Computed values

Q: What does PET-MAD-S 1.6+D3(BJ) (machine-learned potential) give for C18H4Cl4N4S4 [P-1] (at 2 GPa)?
A: The cell volume per atom is 12.2 Å3/atom.
Experiment gives C18H4Cl4N4S4 (P-1) at ambient pressure a volume of 13.47 Å³/atom (93 K, diffraction).